Computed values

When PbO (P4/nmm) is measured, a = 3.976, c = 5.025 Å (tetragonal). With revPBE+D3, we obtain for PbO [P4/nmm] a lattice constant a of 4.049 Å and a length of lattice vector c of 4.864 Å.

Experimentally, Ba2GaSe4 (P21/c) has a = 13.239, b = 6.431, c = 20.643 Å (single crystal, single-crystal X-ray diffraction, on the paper's own axes). With DFT (r2SCAN), we obtain for barium gallium selenide (Ba₂GaSe₄) [P2₁/c] a lattice constant a of 13.314 Å, a b of 6.484 Å, a length of lattice vector c of 20.850 Å and an angle β between lattice vectors a and c of 104.30 °.

In experiments on AgI (P63mc), a = 4.599, c = 7.52 Å (β (wurtzite), 296 K, neutron diffraction). With BEEF-vdW, we obtain for beta-silver(I) iodide a lattice constant a of 4.759 Å and a length of lattice vector c of 7.826 Å.

As measured, Ti2GeC (P63/mmc) has a = 3.078, c = 12.934 Å (298 K). Calculations on MAX-phase Ti₂GeC with revPBE+D3 yield a lattice constant a of 3.026 Å and a length of lattice vector c of 12.813 Å.

In experiments on GaRu (Pm-3m), a = 3.01 Å (CsCl type). With optB88-vdW, we obtain for B2 GaRu a lattice constant a of 3.030 Å.

As measured, NaSb (P21/c) has a = 6.8, b = 6.34, c = 12.48 Å (experimental cell quoted from Crystal Structures 1, on the paper's own axes). With DFT (r2SCAN), we obtain for sodium antimonide (NaSb) [P2₁/c] a lattice constant a of 6.783 Å, a b of 6.338 Å, a length of lattice vector c of 12.471 Å and an angle β between lattice vectors a and c of 117.11 °.

Measurements on NaSi3BO8 (P-1) find a = 7.839, b = 12.373, c = 6.807 Å (triclinic feldspar, B ordered in T1o, single crystal, 300 K, C-1 setting, single-crystal X-ray diffraction, on the paper's own axes). Calculations on NaSi3BO8 [P-1] with DFT (PBE) yield a lattice constant a of 6.891 Å, a b of 7.296 Å, a length of lattice vector c of 7.540 Å, a unit-cell parameter α of 114.87 °, an angle β between lattice vectors a and c of 100.93 ° and a γ of 106.82 °.

Measurements on Cd3P2 (P42/nmc) find a = 8.74, c = 12.28 Å (D5_9). With rVV10, we obtain for α-cadmium phosphide [P4₂/nmc] a lattice constant a of 8.903 Å and a length of lattice vector c of 12.523 Å.

In the lab, Fe3Al (Fm-3m) shows a = 5.792 Å (BiF3 type (D03)). Calculations on Fe₃Al (triiron aluminide) [Fm-3m] with DFT (r2SCAN) yield a lattice constant a of 5.785 Å.

When ZrTe3O8 (Ia-3) is measured, a = 11.308 Å (293 K, diffraction). Calculations on ZrTe₃O₈ [Ia-3] with r2SCAN0 yield a lattice constant a of 11.347 Å.

Experiment gives Nb3Ir (Pm-3n) a = 5.14 Å (A15). With DFT (LDA), we obtain for Nb3Ir [Pm-3n] a lattice constant a of 5.081 Å.

In the lab, SbSeI (Pnma) shows a = 8.698, b = 4.127, c = 10.412 Å (structure determination, on the paper's own axes). Calculations on SbSeI (antimony selenoiodide) [Pnma] with HSEsol yield a lattice constant a of 8.730 Å, a b of 4.102 Å and a length of lattice vector c of 10.479 Å.

In experiments on Pb3B3O10N (Pnma), a = 10.348, b = 7.891, c = 11.212 Å (293 K, diffraction, on the paper's own axes). Calculations on Pb₃B₃O₁₀N [Pnma] with rev-vdW-DF2 yield a lattice constant a of 10.399 Å, a b of 8.066 Å and a length of lattice vector c of 11.108 Å.

In experiments on LiI (Fm-3m), a = 6 Å (rock salt, X-ray diffraction). Calculations on cubic lithium iodide with rev-vdW-DF2 yield a lattice constant a of 5.961 Å.

In experiments on InBr (Cmcm), a = 4.46, b = 12.39, c = 4.73 Å (diffraction, on the paper's own axes). Calculations on InBr (indium(I) bromide) [Cmcm] with revTPSS yield a lattice constant a of 4.478 Å, a b of 12.086 Å and a length of lattice vector c of 4.593 Å.

As measured, HfB2O5 (P21/c) has a = 4.385, b = 6.906, c = 8.976 Å (X-ray diffraction, on the paper's own axes). Calculations on β-HfB₂O₅ with SCAN yield a lattice constant a of 4.367 Å, a b of 6.886 Å, a length of lattice vector c of 8.948 Å and an angle β between lattice vectors a and c of 90.72 °.

Measurements on KO2 (I4/mmm) find a = 4.033, c = 6.699 Å (diffraction). Calculations on tetragonal potassium dioxide with rev-vdW-DF2 yield a lattice constant a of 3.868 Å and a length of lattice vector c of 6.658 Å.

Experiment gives Ba4Ru3O10 (Cmce) a = 5.767, b = 13.245, c = 13.064 Å (10 K, neutron powder diffraction, on the paper's own axes). With SCAN, we obtain for barium ruthenium oxide (Ba₄Ru₃O₁₀) [Cmce] a lattice constant a of 5.772 Å, a b of 13.254 Å and a length of lattice vector c of 13.076 Å.

Calculations on Mg2GeSe4 [Pnma] with r2SCAN+D3 yield a lattice constant a of 13.395 Å, a b of 7.791 Å and a length of lattice vector c of 6.308 Å.

Experiment gives TiMn2 (P63/mmc) a = 4.831, c = 7.939 Å (MgZn2 type, X-ray diffraction). With MS2, we obtain for TiMn₂ intermetallic [P6₃/mmc] a lattice constant a of 4.755 Å and a length of lattice vector c of 7.844 Å.

In the lab, La3Si2 (P4/mbm) shows a = 7.87, c = 4.5 Å. Calculations on lanthanum silicide (La₃Si₂) [P4/mbm] with revTPSS yield a lattice constant a of 7.892 Å and a length of lattice vector c of 4.390 Å.

As measured, La10OSe14 (I41/acd) has a = 15.888, c = 21.014 Å (153 K, diffraction). With PBE+D3, we obtain for La₁₀OSe₁₄ [I4₁/acd] a lattice constant a of 15.805 Å and a length of lattice vector c of 20.915 Å.

As measured, SmCsGeSe4 (P212121) has a = 6.707, b = 7.067, c = 18.334 Å (298 K, diffraction, on the paper's own axes). With revPBE+D3, we obtain for SmCsGeSe₄ [P2₁2₁2₁] a lattice constant a of 6.667 Å, a b of 7.026 Å and a length of lattice vector c of 18.352 Å.

Experimentally, Mo2Zr (Fd-3m) has a = 7.588 Å (C15). Calculations on C15 Mo₂Zr [Fd-3m] with r2SCAN+D3 yield a lattice constant a of 7.563 Å.